Calculated properties

Calculations on YO2 (C2/m, No. 12) (lattice fixed to that of LaO2) with DFT (LDA) yield a calculated band gap of 3.34 eV.
With DFT-PBEsol, we obtain for Y2Pd4SnSi3 (Amm2) (on the lattice of Y2Mn4SnSi3) a lowest optical phonon at the zone centre (negative if imaginary) of 74.07 cm⁻¹.
With SOGGA, we obtain for NaHfZrN3 (C2/m, No. 12) (remark: doubtful: it includes the strain energy of another functional's geometry) a formation energy of -1.53 eV/atom.
With r2SCAN+SOC, we obtain for TaNb2W2Mo (Amm2) a density of states within about 0.2 eV of the Fermi level of 0.646 states/eV per atom.
Calculations on AuGeP (P3m1) with optB86b-vdW yield a volume of 17.9 Å³/atom.
With hybrid DFT (HSE06), we obtain for Ru6Zn4SiGe (C2/m, No. 12) a formation energy of -0.18 eV/atom.
With DFT-PBEsol, we obtain for VNbWC3 (I4mm) a volume of 10.1 Å³/atom.
With DFT (r2SCAN), we obtain for monoclinic Cu2SnS3 (uniaxially strained by -0.5% along [001]) an energy relative to the unstrained cell of 0.128 meV/atom and a uniaxial stress, positive in tension of -0.406 GPa.
Calculations on Cs2SnCl2I2 (I4/mmm, No. 139) ((100)-plane biaxial strain: +1.6%, cell clamped out of plane) with DFT (LDA) yield a lowest optical phonon at the zone centre (negative if imaginary) of 25.88 cm⁻¹.
Calculations on Mg2AgGaTe4 (I-42m) (+3% uniaxial strain along [001]) with DFT (r2SCAN) yield a volume of 32.5 Å³/atom.
Calculations on Pb4Se2STe (Cm, No. 8) (uniaxially strained by +2% along [001]) with optB88-vdW (remark: without LO-TO splitting) yield a highest zone-center phonon frequency of 163 cm-1.
With SevenNet-0 (machine-learned potential), we obtain for Ta2NbRu6Pt3 (C2/m, No. 12) (pressure: 6 GPa) a volume of 14.9 Å³/atom.
With DFT-PBEsol, we obtain for TiNiRu5 (P4/mmm, No. 123) an elastic constant C33 of 268.1 GPa, an elastic constant C44 of 90.20 GPa, a Poisson's ratio (Hill average) of 0.383, a longitudinal speed of sound in a polycrystal of 5.674 km/s, a transverse speed of sound in a polycrystal of 2.469 km/s and an elastic Debye temperature of 344.5 K.
Calculations on HfSnSSe3 (P3m1, No. 156) (pressure: 1 GPa) with HSE06+D3 (remark: doubtful: two programs disagree under rev-vdW-DF2) yield a calculated band gap of 0.93 eV.
Calculations on BeCd3TeS3 (R3m) (on the lattice of BeHg3TeS3) with hybrid DFT (HSE06) yield a lowest optical phonon at the zone centre (negative if imaginary) of 48.67 cm⁻¹.
With DFT (LDA), we obtain for SrAg2Te2 (I4/mmm) a hole mass (harmonic mean over directions) of 0.361 m_e.
With GLLB-SC, we obtain for PbGe2Si5 (I-42m, No. 121) a mean electron effective mass of 0.24 m_e.
Calculations on Ta5NbC4 (P4/m) (at 1.5 GPa) with DFT-PBEsol yield a calculated band gap of 0.00 eV.
Calculations on Zr8Ni3Ge (P422, No. 89) (lattice fixed to that of Zr8Si3Ge) with DFT-PBEsol yield a lowest optical phonon at the zone centre (negative if imaginary) of 63.44 cm⁻¹.
Calculations on CsTlK2I4 (P2/m, No. 10) with HISS yield a bulk modulus of 12 GPa.
Calculations on ordered K0.5Li0.5I (Cmcm, No. 63) with DFT (r2SCAN) yield a highest zone-centre vibration of the computed cell of 318.6 cm⁻¹.
Calculations on CaZn2AlSi (Imm2, No. 44) with PET-OMat-S (machine-learned potential) (remark: without LO-TO splitting) yield a highest zone-center phonon frequency of 352 cm-1.
Calculations on Ti2Ta4N3 (Cm, No. 8) with DFT (r2SCAN) yield a volume of 12.9 Å³/atom.
Calculations on ZrPd3Au2 (Cmmm, No. 65) (biaxially strained by +2% in the (001) plane) with OFR2 yield a density of states within about 0.2 eV of the Fermi level of 0.336 states/eV per atom, an energy relative to the unstrained cell of 7.621 meV/atom and a mean in-plane stress, positive in tension of 3.683 GPa.
Calculations on W5Cr (P4/mmm, No. 123) with hybrid DFT (HSE06) yield a bulk modulus of 322 GPa.
Calculations on Ta4CN (C2/m, No. 12) with GAM (remark: doubtful: it includes the strain energy of another functional's geometry) yield a formation energy of -0.36 eV/atom.
With DFT-PBEsol, we obtain for ScPd4Au (F-43m, No. 216) a formation energy of -0.47 eV/atom.
With r2SCAN+D3(BJ)-ATM, we obtain for MgSc2In3 (P2/m, No. 10) a volume of 21.9 Å³/atom.
With WC, we obtain for BaPdTe2O6 (C2/c) a calculated smallest direct gap of 1.844 eV.
With DFT-PBEsol, we obtain for MnGa4 (Im-3m, No. 229) (biaxially strained by +1% in the (111) plane) a density of states within about 0.4 eV of the Fermi level of 0.411 states/eV per atom, a highest zone-centre vibration of the computed cell of 351.2 cm⁻¹, a largest spin moment on one atom of 1.085 μB, an energy relative to the unstrained cell of 2.238 meV/atom and a mean in-plane stress, positive in tension of 2.122 GPa. Measurements on unstrained MnGa4 (cubic PtHg4 type, Im-3m) find an ordered moment of 0.8 μB (for Mn, 1.5 K, neutron powder diffraction).
With DFT-PBEsol, we obtain for ordered Sn0.5Ge0.5O2 (I-4m2, No. 119) (remark: without LO-TO splitting) a highest zone-center phonon frequency of 782 cm-1.
Calculations on Al3P2As (I-4m2, No. 119) with DFT (r2SCAN) yield a lowest optical phonon at the zone centre (negative if imaginary) of 117.3 cm⁻¹, a mean lattice thermal conductivity at 300 K of 55.29 W/(m K), a lattice thermal conductivity across the c axis at 300 K of 63.17 W/(m K) and a mean lattice thermal conductivity at 300 K with a single isotope of each element of 55.29 W/(m K).